Computed values

| Formula | Symmetry | Case | measured | Method | Result |
|---|---|---|---|---|---|
| orthorhombic GeHf2O6 | C222 | - | - | DFT-PBE | maximum first-shell bond length around germanium 1.768 Å |
| Cu7Al2Ga2 | P-6m2 | +1% uniaxial strain along [1-100] | - | PET-MAD-S 1.6 (machine-learned potential) | V/N 13.1 Å3/atom |
| rhombohedral InGaAl2O6 | R3 | R3-ordered, unlike-pair fraction 62% | - | SevenNet-l3i5 (machine-learned potential) | ΔEf -2.31 eV atom⁻¹ |
| cubic BeCo | Pm-3m | - | - | DFT-PBEsol | mean density of states in a window of roughly ±0.2 eV centred on EF 0.921 states/eV per atom; ⟨vF⟩ 3.554 10⁵ m/s; spin polarisation near the Fermi level -52.79 %; maximum atom-resolved spin moment 0.413 μB |
| NiO | - | sheet | - | DFT-PBE | cell length a 2.708 Å; average nearest-neighbor distance ⟨dNN⟩ 1.915 Å; thickness between the outermost atoms 0.000 Å; shortest O–X distance (X in the first shell) 1.915 Å; maximum first-shell bond length around oxygen 1.915 Å |
| hexagonal Na4NCl | P-6m2 | - | - | DFT-PBE | V/N 21.8 Å3/atom |
| trigonal Bi2TeSe | P3m1 | -1% biaxial strain parallel to (0001) | - | PBE+D3(BJ) | V/N 31.0 Å3/atom |
| SnSiGe2 | P-4m2 | - | - | DFT-PBEsol | elastic tensor component C44 49.41 GPa |
| Hf2ZrSe6 | - | sheet, biaxial strain ε∥ = +1.5% | - | DFT-PBEsol | average nearest-neighbor distance ⟨dNN⟩ 2.668 Å; thickness between the outermost atoms 3.097 Å; shortest Se–X distance (X in the first shell) 2.665 Å; maximum first-shell bond length around selenium 2.688 Å |
| orthorhombic CoFe | Cmmm | - | CoFe (ordered CsCl type, Pm-3m): saturation moment per atom = 2.5 μB (298 K, atomically ordered, approximate value) | DFT-PBE | total magnetic moment per atom 2.16 μB/atom |
| ReO3-type WO3 | - | - | WO3 (P21/c): volume = 13.22 Å³/atom (diffraction) | DFT-PBEsol | V/N 13.8 Å3/atom |
| trigonal Hf2TiC3 | P-3m1 | - | - | PET-OMAD-S (machine-learned potential) | V/N 11.5 Å3/atom |